Formula  Symmetry  System  measured  Method  Remark  Result
Al4AsSb3  P-43m  -  -  DFT (PBEsol)  -  single-crystal elastic constant C44 39.63 GPa
Al4Mg  R-3m, No. 166  -  -  PET-OMat-S (machine-learned potential)  -  polycrystalline shear modulus in the Voigt-Reuss-Hill approximation 26.45 GPa; isotropic Young's modulus in the Voigt–Reuss–Hill (VRH) scheme 69.78 GPa; single-crystal elastic constant C11 92.84 GPa; single-crystal elastic constant C12 46.41 GPa; single-crystal elastic constant C13 49.51 GPa; single-crystal elastic constant C33 104.5 GPa
Y2CoMnO6  P21/c  -  a = 5.233, b = 5.593 Å (295 K, powder X-ray diffraction, on the paper's own axes)  PBE+U  -  lattice parameter a 5.283 Å; cell parameter along the b axis 5.620 Å; unit cell dimension c 9.209 Å; cell angle beta (conventional cell) 124.6 °
YAgO2  P63/mmc  -  -  optB88-vdW  -  mean atomic volume 16.7 Å^3/atom
WC-type MoN  P-6m2, No. 187  -  MoN (P63mc): volume = 10.01 Å³/atom (diffraction)  DFT (PBEsol)  -  mean atomic volume 9.9 Å^3/atom
C6HfTa5  P-3m1, No. 164  -  -  DFT (r2SCAN)  doubtful: it includes the strain energy of another functional's geometry  E_f -0.81 eV/atom
Re2Si  P63/mmc, No. 194  -  -  DFT (PBEsol)  -  ρ 16.05 g/cm^3; ⟨d_NN⟩ 2.517 Å; lattice parameter a 4.352 Å; unit cell dimension c 5.052 Å; average first-shell bond length around the Re site 2.731 Å
PtTe4Ti  P2/m, No. 10  at 6 GPa  -  DFT (r2SCAN)  -  average DOS within approximately ±0.2 eV of the Fermi level 0.468 states/eV per atom; spin polarisation near the Fermi level 33.06 %; maximum local spin moment 0.251 Bohr magnetons
AsSe3Tl3  R3m, No. 160  at 1 GPa  AsSe3Tl3 (R3m) at ambient pressure: band gap = 1.3 eV  WC  doubtful: the gap is so narrow that the bands may be crossed or inverted  computed minimum vertical band gap 0.044 eV
AlCd2  I4/mmm, No. 139  -  -  DFT-LDA  doubtful  average DOS within approximately ±0.2 eV of the Fermi level 0.361 states/eV per atom
AsAu3ClCs  P3m1, No. 156  -  -  DFT (PBE)  without LO-TO splitting  highest phonon wavenumber at q = 0 (without LO–TO splitting) 249 cm⁻¹
In5P2Sb3  Imm2  +2% uniaxial strain along [010], other dimensions held  -  DFT (PBEsol)  -  E_strained − E_unstrained 3.285 meV per atom; uniaxial stress (tension positive) 1.708 GPa